In experiments on CoS (P63/mmc), the volume is 12.66 Å³/atom (diffraction). With DFT-PBEsol, we obtain for CoS (F-43m) a volume of 14.6 Å³ per atom.